{"formula": "α-tantalum hemicarbide", "case": "at 9 GPa", "xc": "DFT (LDA)", "density of states within about 0.2 eV of the Fermi energy [states/eV per atom]": 0.241}
{"formula": "TaMo2", "sg": "I4/mmm", "xc": "DFT-PBE", "density of states within about 0.2 eV of the Fermi energy [states/eV per atom]": 0.438, "mean Fermi velocity ⟨vF⟩ [10⁵ m/s]": 7.686}
{"formula": "NaAg₂", "sg": "#227", "xc": "DFT-PBEsol", "density of states within about 0.2 eV of the Fermi energy [states/eV per atom]": 0.275, "isotropically averaged Drude plasma energy [eV]": 6.028, "direction-averaged ρλ [10⁻¹⁶ Ω m²]": 13.78}
{"formula": "hexagonal vanadium diboride", "xc": "DFT-PBEsol", "density of states within about 0.2 eV of the Fermi energy [states/eV per atom]": 0.391, "mean Fermi velocity ⟨vF⟩ [10⁵ m/s]": 5.034, "isotropically averaged Drude plasma energy [eV]": 6.128, "bare in-plane plasma frequency ωp,ab [eV]": 5.866, "ωp ∥ c [eV]": 6.619, "direction-averaged ρλ [10⁻¹⁶ Ω m²]": 7.148}
{"formula": "B2 PdCu", "case": "uniaxial [110] strain of +2%, laterally clamped", "xc": "DFT-PBEsol", "remark": "doubtful", "density of states within about 0.2 eV of the Fermi energy [states/eV per atom]": 0.717}
{"formula": "HfWTiC", "sg": "#187", "xc": "DFT-r2SCAN", "density of states within about 0.2 eV of the Fermi energy [states/eV per atom]": 0.823}
{"formula": "3C-silver", "case": "[001], [110] shear strain component = +3%", "xc": "DFT-PBEsol", "density of states within about 0.2 eV of the Fermi energy [states/eV per atom]": 0.262, "mean Fermi velocity ⟨vF⟩ [10⁵ m/s]": 14.12, "isotropically averaged Drude plasma energy [eV]": 9.194, "direction-averaged ρλ [10⁻¹⁶ Ω m²]": 8.370, "τ [GPa]": 1.117, "experiment": "unstrained Ag (Fm-3m): plasma energy 9.1 eV (Drude, interband term separate)"}
{"formula": "Pd₃Sn", "sg": "#221", "case": "in the Ni₃Sn lattice", "xc": "WC", "density of states within about 0.2 eV of the Fermi energy [states/eV per atom]": 0.274, "mean Fermi velocity ⟨vF⟩ [10⁵ m/s]": 3.239}
{"formula": "NiAs-type PtSn", "sg": "#194", "xc": "DFT-PBE", "density of states within about 0.2 eV of the Fermi energy [states/eV per atom]": 0.383, "mean Fermi velocity ⟨vF⟩ [10⁵ m/s]": 10.01}
{"formula": "B11 ZrAg", "sg": "P4/nmm", "case": "at 3 GPa", "xc": "optB88-vdW", "density of states within about 0.2 eV of the Fermi energy [states/eV per atom]": 0.556, "mean Fermi velocity ⟨vF⟩ [10⁵ m/s]": 5.087}
{"formula": "ordered Hf₀.₅Zr₀.₅C", "sg": "#141", "xc": "DFT-r2SCAN", "density of states within about 0.2 eV of the Fermi energy [states/eV per atom]": 0.121}
{"formula": "δ-titanium hydride", "xc": "DFT-r2SCAN", "density of states within about 0.2 eV of the Fermi energy [states/eV per atom]": 0.552, "mean Fermi velocity ⟨vF⟩ [10⁵ m/s]": 1.976}
{"formula": "NbRuNiAl", "sg": "#99", "xc": "AM05", "density of states within about 0.2 eV of the Fermi energy [states/eV per atom]": 0.860, "mean Fermi velocity ⟨vF⟩ [10⁵ m/s]": 3.450}
{"formula": "antiperovskite Ca₃NTl", "xc": "vdW-DF-cx", "density of states within about 0.2 eV of the Fermi energy [states/eV per atom]": 0.658}
{"formula": "Li₂CuSn", "sg": "#216", "xc": "WC", "density of states within about 0.2 eV of the Fermi energy [states/eV per atom]": 0.255, "mean Fermi velocity ⟨vF⟩ [10⁵ m/s]": 10.02}
{"formula": "L12 ScPd₃", "sg": "#221", "xc": "DFT (LDA)", "density of states within about 0.2 eV of the Fermi energy [states/eV per atom]": 0.641, "mean Fermi velocity ⟨vF⟩ [10⁵ m/s]": 3.746}
{"formula": "CoPtNiAl₃", "sg": "#99", "case": "in the IrPtNiAl₃ lattice", "xc": "DFT-PBEsol", "density of states within about 0.2 eV of the Fermi energy [states/eV per atom]": 0.495, "spin polarization P close to the Fermi level [%]": 9.22, "highest spin moment of any atom [Bohr magnetons]": 0.384, "isotropically averaged Drude plasma energy [eV]": 5.154, "bare in-plane plasma frequency ωp,ab [eV]": 5.265, "ωp ∥ c [eV]": 4.925}
{"formula": "TiW₂", "sg": "#139", "xc": "DFT-r2SCAN", "density of states within about 0.2 eV of the Fermi energy [states/eV per atom]": 0.933, "mean Fermi velocity ⟨vF⟩ [10⁵ m/s]": 4.339, "isotropically averaged Drude plasma energy [eV]": 6.112, "bare in-plane plasma frequency ωp,ab [eV]": 6.811, "ωp ∥ c [eV]": 4.391, "direction-averaged ρλ [10⁻¹⁶ Ω m²]": 7.011}
{"formula": "B32 LiGa", "case": "-3% equibiaxial strain in (001)", "xc": "DFT-PBEsol", "remark": "doubtful", "density of states within about 0.2 eV of the Fermi energy [states/eV per atom]": 0.146, "isotropically averaged Drude plasma energy [eV]": 3.339, "bare in-plane plasma frequency ωp,ab [eV]": 3.145, "in-plane ρλ product [10⁻¹⁶ Ω m²]": 37.97}
{"formula": "Na₂Zn", "sg": "#140", "case": "in the Na₂Au lattice", "xc": "optB88-vdW", "density of states within about 0.2 eV of the Fermi energy [states/eV per atom]": 0.397}
{"formula": "hexagonal titanium diboride", "xc": "BLYP", "density of states within about 0.2 eV of the Fermi energy [states/eV per atom]": 0.145}
{"formula": "tin arsenide (SnAs)", "sg": "#107", "case": "in the SnP lattice", "xc": "DFT-PBEsol", "density of states within about 0.2 eV of the Fermi energy [states/eV per atom]": 0.240, "mean Fermi velocity ⟨vF⟩ [10⁵ m/s]": 14.47, "isotropically averaged Drude plasma energy [eV]": 7.858, "bare in-plane plasma frequency ωp,ab [eV]": 9.192, "ωp ∥ c [eV]": 4.031, "direction-averaged ρλ [10⁻¹⁶ Ω m²]": 11.96}
{"formula": "Ta", "sg": "Im-3m", "case": "-0.75% biaxial strain in the (001) plane", "xc": "DFT-PBE", "density of states within about 0.2 eV of the Fermi energy [states/eV per atom]": 1.345, "mean Fermi velocity ⟨vF⟩ [10⁵ m/s]": 5.899, "isotropically averaged Drude plasma energy [eV]": 8.780, "bare in-plane plasma frequency ωp,ab [eV]": 8.841, "ωp ∥ c [eV]": 8.656, "direction-averaged ρλ [10⁻¹⁶ Ω m²]": 4.257, "experiment": "unstrained Ta (Im-3m): plasma energy 6.2 eV, plasma energy 7.2 eV (295 K, Drude fit)"}
{"formula": "Ti2RuC", "sg": "P63/mmc", "xc": "DFT-PBEsol", "density of states within about 0.2 eV of the Fermi energy [states/eV per atom]": 0.690, "polycrystalline shear modulus in the Voigt-Reuss-Hill approximation [GPa]": 77.21, "Young's modulus (Voigt–Reuss–Hill average) [GPa]": 207.5, "c11 [GPa]": 380.9, "c12 [GPa]": 134.5, "c13 [GPa]": 137.9}